Simulation summary

Q: What does r²SCAN0 give for Mg3Sb2 [P-3m1] (on the r2SCAN+rVV10 structure)?
A: The calculated minimum direct band gap is 2.77 eV.

Measurements on Ga4SnS7 (Pc) find a band gap of 3.1 eV (monoclinic).
Task: estimate the r²SCANh result for Ga$_4$SnS$_7$ [Pc].
Answer: calculated minimum direct band gap 3.52 eV

Task: estimate the DD-RSH-CAM with spin-orbit coupling result for LiBaB$_9$O$_{15}$ [R-3c] (on the r2SCAN structure).
Answer: calculated minimum direct band gap 10.35 eV

Task: estimate the DFT (r2SCAN) result for SrB$_4$O$_7$ [Pmn2$_1$].
Answer: calculated minimum direct band gap 8.39 eV

Task: estimate the PBE0 result for Ba(N$_3$)$_2$ [P2$_1$/m].
Answer: calculated minimum direct band gap 5.87 eV

Experimentally, NaCl (Fm-3m) has a band gap of 8.5 eV (rock-salt, approximate).
Q: What does optB86b-vdW give for NaCl?
A: The calculated minimum direct band gap is 5.16 eV.

Q: What does PBE0 give for Mn$_3$Ta$_2$O$_8$ [I4$_1$/a]?
A: The calculated minimum direct band gap is 4.61 eV.

In the lab, TlSbS2 (P-1) shows a smallest direct gap of 1.69 eV (300 K, reflectivity).
Task: estimate the HSE06, corrected for spin-orbit coupling result for triclinic TlSbS$_2$.
Answer: calculated minimum direct band gap 2.15 eV

Task: estimate the LAK result for RuIn$_3$ [P4$_2$/mnm].
Answer: calculated minimum direct band gap 0.94 eV

When ZnGeAs2 (I-42d) is measured, the band gap is 1.15 eV.
Q: What does r²SCANh give for chalcopyrite ZnGeAs$_2$?
A: The calculated minimum direct band gap is 1.13 eV.

Q: What does B3LYP give for antifluorite Li$_2$O (on the r2SCAN structure)?
A: The calculated minimum direct band gap is 7.75 eV.

When Te (P3121) is measured, the band gap is 0.34 eV (crystalline Te).
Q: What does B3LYP give for trigonal Te (on the r2SCAN+rVV10 structure)?
A: The calculated minimum direct band gap is 1.02 eV.

Task: estimate the r²SCAN+rVV10 result for monoclinic B$_2$S$_3$.
Answer: calculated minimum direct band gap 2.61 eV

In the lab, Tl3PS4 (Pnma) shows a band gap of 2.2 eV (from P K emission and absorption edges, error 0.3 eV, X-ray emission and absorption).
Task: estimate the r²SCAN0 result for Tl3PS4 [Pnma] (on the r2SCAN+rVV10 structure).
Answer: calculated minimum direct band gap 3.50 eV

Q: What does hybrid DFT (HSE06) give for crednerite (CuMnO$_2$)?
A: The calculated minimum direct band gap is 2.59 eV.

In experiments on Ga2Se3 (Cc), the band gap is 1.98 eV (β, 300 K, electrical).
Q: What does PBE0 give for beta-Ga$_2$Se$_3$ (on the r2SCAN structure)?
A: The calculated minimum direct band gap is 2.75 eV.

Experimentally, Mg2GeSe4 (Pnma) has a band gap of 2.02 eV (orthorhombic, single crystal).
Q: What does HSEsol give for olivine-type Mg$_2$GeSe$_4$?
A: The calculated minimum direct band gap is 2.54 eV.

Experiment gives Sm2Mn3Sb4S12 (C2/m) an optical gap of 1.5 eV.
Task: estimate the optB86b-vdW result for Sm$_2$Mn$_3$Sb$_4$S$_{12}$ [C2/m] (remark: 4f levels left out).
Answer: calculated minimum direct band gap 0.89 eV

Task: estimate the hybrid DFT (HSE06) result for GdScO$_3$ [Pnma].
Answer: calculated minimum direct band gap 6.22 eV

Experiment gives LiEuPSe4 (Ama2) an optical gap of 2.0 eV (at an unstated temperature).
Task: estimate the BEEF-vdW result for LiEuPSe4 [Ama2].
Answer: calculated minimum direct band gap 0.15 eV

Q: What does PBE0 give for Pb$_2$MnO$_4$ [P-42$_1$c] (on the r2SCAN+U structure)?
A: The calculated minimum direct band gap is 3.41 eV.

Q: What does RPBE give for iridarsenite (IrAs$_2$)?
A: The calculated minimum direct band gap is 0.86 eV.

Task: estimate the G₀W₀@r²SCAN result for Ag$_7$PbP$_3$S$_{12}$ [P2$_1$/c] (on the r2SCAN structure).
Answer: calculated minimum direct band gap 2.81 eV

As measured, GaS (P63/mmc) has a smallest direct gap of 2.79 eV (powder, diffuse reflectance).
Q: What does QSGW give for β-GaS [P6$_3$/mmc] (on the r2SCAN+rVV10 structure)?
A: The calculated minimum direct band gap is 3.61 eV.

Experimentally, AgGaSe2 (I-42d) has a band gap of 1.83 eV (chalcopyrite, 300 K).
Task: estimate the HISS result for chalcopyrite AgGaSe$_2$ [I-42d] (on the r2SCAN structure).
Answer: calculated minimum direct band gap 1.83 eV

Task: estimate the MS2 result for matlockite-type BaClF [P4/nmm].
Answer: calculated minimum direct band gap 5.88 eV

Q: What does vdW-DF3-opt2 give for ZnB12O14(OH)10 [P2_1/c, monoclinic]?
A: The calculated minimum direct band gap is 5.69 eV.

Experiment gives CuInSe2 (I-42d) a band gap of 1.04 eV (298 K).
Q: What does PBE0 give for chalcopyrite CuInSe2 [I-42d]?
A: The calculated minimum direct band gap is 1.44 eV.

In the lab, Hg3Se2Br2 (C2/m) shows a band gap of 2.22 eV (direct).
Q: What does HSE06+D3 give for Hg$_3$Se$_2$Br$_2$ [C2/m]?
A: The calculated minimum direct band gap is 2.38 eV.

Task: estimate the r²SCANh result for pyrite-type NiSe2 [Pa-3].
Answer: calculated minimum direct band gap 1.73 eV

Measurements on Na3Sb (P63/mmc) find a band gap of 1.1 eV (hexagonal, n-type photocathode).
Task: estimate the DD-RSH-CAM with spin-orbit coupling result for Na3As-type Na$_3$Sb (on the r2SCAN+rVV10 structure).
Answer: calculated minimum direct band gap 1.18 eV

As measured, BaCuSF (P4/nmm) has a band gap of 3.2 eV (optical measurement).
Task: estimate the PBE0 result for BaCuSF [P4/nmm].
Answer: calculated minimum direct band gap 3.54 eV